Computed values

cubic ordered NbGe0.25Sn0.75 (space group No. 215); GGA-PBEsol; heat of formation 1.29 eV atom⁻¹
tetragonal TiRhAg2 (space group No. 139); r²SCAN (remark: doubtful); lowest q = 0 optical phonon frequency ν_opt (minus sign if imaginary) 34.60 1/cm
wurtzite cadmium(II) telluride (space group No. 186), -1% [0001] uniaxial strain; SCAN; energy difference ΔE with respect to the unstrained lattice 0.413 meV atom⁻¹; longitudinal stress in uniaxial tension (+) or compression (−) -0.525 GPa
rhombohedral strontium nitride fluoride (space group No. 166); r²SCAN (remark: doubtful); harmonic average of the effective mass of holes over crystal directions 3.066 m₀
tetragonal aluminium niobate (space group No. 109); PET-MAD-S 1.6 (machine-learned potential) (remark: without LO-TO splitting); maximum zone-center phonon frequency (no LO-TO splitting) 853 1/cm
hexagonal MgZr3 (space group No. 187); r²SCAN; electronic density of states near the Fermi level (within about 0.2 eV) 0.805 states/eV per atom; mean Fermi velocity ⟨vF⟩ 3.375 10⁵ m/s; Drude plasma energy ħω_p averaged over directions 3.599 eV; Drude ħω_p (ab-plane component) 3.921 eV; bare c-axis plasma frequency ωp,c 2.849 eV; directionally averaged resistivity–mean free path product 16.18 10⁻¹⁶ Ω m²
monoclinic VCo (space group No. 10); vdW-DF3-opt1; average volume per atom 11.3 Å³ per atom
AlB2 (space group P6/mmm), -1% uniaxial strain along [0001]; HISS (remark: without LO-TO splitting); maximum zone-center phonon frequency (no LO-TO splitting) 1042 1/cm [lab value: unstrained AlB2 (hexagonal AlB2-type, P6/mmm): highest zone-centre phonon 980 cm⁻¹ (Raman scattering)]
trigonal Ga2AlAsN2 (space group No. 156); PET-MAD-S 1.6 (machine-learned potential); bulk modulus 130 GPa
tetragonal Si5C3Ge2 (space group No. 119); GFN1-xTB (tight binding); bulk modulus 144 GPa
Sc3MnIn2 (space group P4/mmm); MACE-MPA-0 (machine-learned potential); average volume per atom 21.0 Å³ per atom
tetragonal VNbC2 (space group No. 141); r2SCAN+rVV10; electronic density of states near the Fermi level (within about 0.2 eV) 0.501 states/eV per atom
hexagonal ThTl2F6 (space group No. 189); GGA-PBEsol; static relative permittivity 20.2
orthorhombic ordered In0.2Al0.8N (space group No. 44), biaxial ε∥ = -2%, (001) plane; HSE06; theoretical direct band gap 3.445 eV [lab value: In0.2Al0.8N (alloy, P63mc): band gap 4.44 eV (film, in the basal plane, 300 K, spectroscopic ellipsometry)]
monoclinic Re2MoS5Se (space group No. 8); PBEsol+DMFT; theoretical energy gap 0.00 eV
Hf2ZnGa5 (space group Cmmm); r²SCAN (remark: doubtful: the cell and its end members may not have kept one structure); alloy formation enthalpy from the I4/mmm parent compounds HfGa3 and HfZn3 20.32 meV atom⁻¹
tetragonal InGa2P3 (space group No. 119), biaxial ε∥ = -1.2%, (001) plane; r²SCAN; average volume per atom 21.7 Å³ per atom
rhombohedral Ag5Sn (space group No. 155), (10-10) in-plane biaxial strain of +3.6%, no out-of-plane cell relaxation; HSE12s (remark: doubtful: the k-mesh, or the interpolation on it, may be too coarse); electronic density of states near the Fermi level (within about 0.2 eV) 0.250 states/eV per atom
orthorhombic LaBiAl2O6 (space group No. 44), -3% [100] uniaxial strain; HSE06 (remark: without LO-TO splitting); maximum zone-center phonon frequency (no LO-TO splitting) 791 1/cm
tetragonal Sc3Ru2Ir (space group No. 123); SevenNet-0 (machine-learned potential); lowest q = 0 optical phonon frequency ν_opt (minus sign if imaginary) 53.12 1/cm
tetragonal ordered Sn0.5Ge3.5C (space group No. 119), biaxial ε∥ = -1%, (100) plane; r²SCAN; cell parameter along the c axis 27.29 Å; ρ_calc 5.707 g/cc; mean NN distance 2.247 Å; smallest first-neighbour distance of tin 2.571 Å; longest center-to-vertex distance in the Sn coordination polyhedron 2.587 Å; strain component in the direction normal to (100) 1.056 %
trigonal BaLaNi2As2 (space group No. 164); r²SCAN; a-axis lattice constant 4.147 Å; cell parameter along the c axis 8.959 Å; ρ_calc 6.764 g/cc; mean NN distance 2.686 Å
cubic ordered Mg0.25Hg0.75S (space group No. 215); GGA-PBEsol; average electron effective mass 0.05 m₀
monoclinic PtGe3Se4Te4 (space group No. 8); LDA; electronic density of states near the Fermi level (within about 0.4 eV) 0.547 states/eV per atom